DFT results

1. LaSb2 (P21/c): SevenNet-0 (machine-learned potential) (remark: doubtful) ΔEf -0.90 eV atom⁻¹ [experiment: LaSb2 (Cmce): formation enthalpy -276 kJ/mol (300 K, direct-reaction isoperibol calorimetry)]
2. K2H2Te (C2/c): SCAN+rVV10 (remark: doubtful) conduction-band effective mass 0.49 mₑ
3. Ga2SiSe (I-42d): r2SCAN0 theoretical energy gap 2.57 eV
4. Ga3AlSbAs3 (Pmm2): r2SCAN volume per atom 24.3 Å3/atom
5. TiRh2 (Cmmm), biaxially strained by -0.5% in the (001) plane: BEEF-vdW theoretical energy gap 0.00 eV
6. PdNiGe (P4/nmm), +1.5% uniaxial strain along [110], other dimensions held: r2SCAN density of states within about 0.2 eV of the Fermi energy 0.167 states/eV per atom, E_strain 2.447 meV/atom, uniaxial stress (+ tensile, − compressive) 3.747 GPa
7. HfTi3C2 (Pm): PET-OMat-S (machine-learned potential) lowest Γ-point phonon frequency excluding acoustic modes (imaginary reported as negative) 159.2 cm^-1
8. ScTeSe (Cm): HSE06 ΔEf -1.30 eV atom⁻¹
9. C54 TiGe2 (Fddd), -1% uniaxial strain along [001]: LDA volume per atom 15.1 Å3/atom [experiment: unstrained TiGe2 (Fddd): volume 15.97 Å³/atom (diffraction)]
10. MgZnSi2P4 (I-4): r2SCAN+D3(BJ) volume per atom 19.6 Å3/atom
11. Mg2Cd2SSe2Te (Amm2): PBEsol+D3 (remark: doubtful: it includes the strain energy of another functional's geometry) ΔEf -0.82 eV atom⁻¹
12. ScGaAlN3 (P3m1), +0.5% [1-100] uniaxial strain: PBEsol E_strain 0.261 meV/atom, uniaxial stress (+ tensile, − compressive) 1.855 GPa
13. CoAg5 (P4/mmm): r2SCAN lowest Γ-point phonon frequency excluding acoustic modes (imaginary reported as negative) 54.35 cm^-1
14. BaAg2Se2 (I4/mmm): r2SCAN ΔEf -1.03 eV atom⁻¹
15. Hf4FeNi (P4/mmm): HSE12 volume per atom 17.8 Å3/atom
16. KTaP2 (I-42d): r2SCAN (remark: without LO-TO splitting) top zone-centre optical mode 492 cm^-1